| formula | space group | method | result | measured |
|---|---|---|---|---|
| calcium bismuth oxide Ca<sub>2</sub>Bi<sub>10</sub>O<sub>17</sub> | #1 | DFT-HSE06 | theoretical minimum direct band gap 3.51 eV; theoretical band-gap energy (incl. SOC) 3.26 eV; theoretical E<sub>g</sub>^dir (with SOC) 3.29 eV | - |
| alpha-NaMnO<sub>2</sub> | - | DFT-HSE06 | theoretical minimum direct band gap 3.68 eV | - |
| SrCaLaBiO<sub>6</sub> | #118 | DFT-HSE06 | theoretical minimum direct band gap 4.07 eV; theoretical band-gap energy (incl. SOC) 4.10 eV; theoretical E<sub>g</sub>^dir (with SOC) 4.10 eV | - |
| copper iron selenide CuFeSe<sub>2</sub> | #111 | DFT-HSE06 | theoretical minimum direct band gap 1.64 eV | - |
| silver gallium selenide AgGaSe<sub>2</sub> | #115 | DFT-HSE06 | theoretical minimum direct band gap 0.95 eV; theoretical band-gap energy (incl. SOC) 0.88 eV | AgGaSe2 (I-42d): band gap 1.8 eV; AgGaSe2 (chalcopyrite, I-42d): band gap 1.8 eV (298 K, direct) |
| SrYBO4 | P21/m | DFT-HSE06 | theoretical minimum direct band gap 6.24 eV; theoretical band-gap energy (incl. SOC) 6.13 eV | - |
| Ba3VS5 | Pnma | DFT-HSE06 | theoretical minimum direct band gap 1.95 eV | - |
| C<sub>18</sub>H<sub>17</sub>BrOTi | #2 | DFT-HSE06 | theoretical minimum direct band gap 3.44 eV; theoretical band-gap energy (incl. SOC) 3.40 eV | - |
| Na<sub>3</sub>LaMn<sub>3</sub>O<sub>3</sub>(AsO<sub>4</sub>)<sub>3</sub> | #176 | DFT-HSE06 | theoretical minimum direct band gap 3.26 eV | - |
| rubidium sodium platinum hydride RbNaPtH<sub>6</sub> | #149 | DFT-HSE06 | theoretical minimum direct band gap 5.42 eV; theoretical band-gap energy (incl. SOC) 4.82 eV; theoretical E<sub>g</sub>^dir (with SOC) 5.36 eV | - |
| Fr2HgF6 | Fm-3m | DFT-HSE06 | theoretical minimum direct band gap 2.63 eV; theoretical band-gap energy (incl. SOC) 2.54 eV | - |
| RbAcSiS4 | P21/m | DFT-HSE06 | theoretical minimum direct band gap 3.95 eV; theoretical band-gap energy (incl. SOC) 3.93 eV; theoretical E<sub>g</sub>^dir (with SOC) 3.95 eV | - |
| SiP | #166 | DFT-HSE06 | theoretical minimum direct band gap 2.72 eV; theoretical band-gap energy (incl. SOC) 1.10 eV | SiP (Cmc21): band gap 1.71 eV |
| yttrium copper oxide Y<sub>4</sub>CuO<sub>7</sub> | #12 | DFT-HSE06 | theoretical minimum direct band gap 3.65 eV | - |
| C<sub>14</sub>H<sub>16</sub>CdN<sub>10</sub>O<sub>8</sub> | #2 | DFT-HSE06 | theoretical minimum direct band gap 4.21 eV; theoretical band-gap energy (incl. SOC) 4.00 eV | - |
| thallium neptunium plutonium selenide Tl<sub>2</sub>NpPuSe<sub>4</sub> | #10 | DFT-HSE06 | theoretical minimum direct band gap 1.84 eV | - |